Simulation summary

hexagonal NbRbSe$_2$ (space group P6$_3$/mmc, #194) was studied in HSE06, where its theoretical band gap equals 1.17 eV. Within HSE06, tetragonal CdMg$_2$As$_2$ (space group I$\bar{4}$2d, #122) is found to have a theoretical band gap of 1.36 eV. tetragonal AcKPo$_2$ (space group I4$_1$/amd, #141) was studied in r²SCAN+rVV10, where its theoretical band gap equals 1.78 eV. cubic GaSc$_3$Br$_3$ (space group Pm$\bar{3}$m, #221) was studied in r²SCAN+rVV10, where its theoretical band gap equals 0.00 eV. Within HSE06, tetragonal Ba$_4$AsNTe (space group I4mm, #107) is found to have a theoretical band gap of 1.02 eV. Within r2SCAN, monoclinic SrBa$_2$Br$_4$Cl$_2$ (space group Pm, #6) is found to have a theoretical band gap of 4.70 eV. orthorhombic BeZnRb$_4$O$_4$ (space group I222, #23) was studied in HSE06, where its theoretical band gap equals 3.62 eV. Within r2SCAN, BaZnOS (space group Cmcm) is found to have a theoretical band gap of 2.69 eV. Experiment gives BaZnOS (Cmcm) a band gap of 3.9 eV (powder, diffuse reflectance). Within HSE06, rhombohedral Pb$_2$KRbO$_3$ (space group R32, #155) is found to have a theoretical band gap of 2.55 eV. triclinic CaTiSi$_2$O$_7$·3H$_2$O (space group P1, #1) was studied in r2SCAN, where its theoretical band gap equals 4.17 eV. KLiPdAs2 (space group Cmcm) was studied in evGW0, where its theoretical band gap equals 0.65 eV. tetragonal TlGe$_2$IBr$_4$ (space group I4/mcm, #140) was studied in HSE06, where its theoretical band gap equals 2.14 eV. TlCl (space group Pm-3m) was studied in an optimally tuned hybrid with spin-orbit coupling, where its theoretical band gap equals 2.85 eV. When TlCl (Pm-3m) is measured, the band gap is 3.2 eV (single crystal, luminescence excitation spectra). tetragonal CoSrK$_2$H$_5$ (space group I4mm, #107) was studied in HSE06, where its theoretical band gap equals 0.78 eV. orthorhombic SiO$_2$ (space group Cmc2$_1$, #36) was studied in HSE06, where its theoretical band gap equals 7.70 eV. Measurements on SiO2 (phase not stated) find a band gap of 9.0 eV (300 K). Within HSE06, InO (space group I4/mmm) is found to have a theoretical band gap of 1.63 eV. BaCdS2 (space group Pnma) was studied in HSE06+D3, where its theoretical band gap equals 2.72 eV. Within HSE06 with spin-orbit coupling, monoclinic AuNaTe (space group P2$_1$/m, #11) is found to have a theoretical band gap of 1.87 eV. trigonal PbSr$_2$Se$_3$ (space group P$\bar{3}$m1, #164) was studied in DD-r²SCANH with spin-orbit coupling, where its theoretical band gap equals 2.36 eV. tetragonal MgCs$_4$Br$_6$ (space group P4/mnc, #128) was studied in DD-r²SCANH with spin-orbit coupling, where its theoretical band gap equals 6.89 eV. Within r2SCAN, tetragonal V$_2$ThPbO$_8$ (space group I$\bar{4}$, #82) is found to have a theoretical band gap of 2.59 eV. Within HSE06, Be2P2S6 (space group C2/m) is found to have a theoretical band gap of 3.06 eV. Within HSE06, monoclinic CsC$_2$O$_2$ (space group C2/m, #12) is found to have a theoretical band gap of 4.16 eV. Within HSE06, orthorhombic AgH$_2$F$_3$ (space group Immm, #71) is found to have a theoretical band gap of 4.02 eV.